When cubic Mn3Ga (Pm-3n, cubic) (+1% axial strain in the [111] direction) is calculated with r²SCAN, the DOS within ~0.2 eV of E_F is 0.415 states/eV per atom, the spin polarization ratio near the Fermi energy is -11.15 % and the largest atomic spin magnetic moment is 3.774 μ_B. Experimentally, unstrained Mn3Ga (I4/mmm) has an ordered moment of 2 μB (powder, for Mn, neutron diffraction).
We ran GGA-PBEsol on monoclinic CuGaW2O8 (P2, monoclinic) (-3.6% axial strain in the [001] direction) and found that its mean atomic volume is 11 A^3/atom.
When hexagonal PbZnSSe (P-6m2, hexagonal) is calculated with optB88-vdW, the E_form is -0.5 eV/atom.
When monoclinic ordered Ti0.5Zr0.5O2 (P21/m, monoclinic) is calculated with LDA, the mean atomic volume is 10 A^3/atom.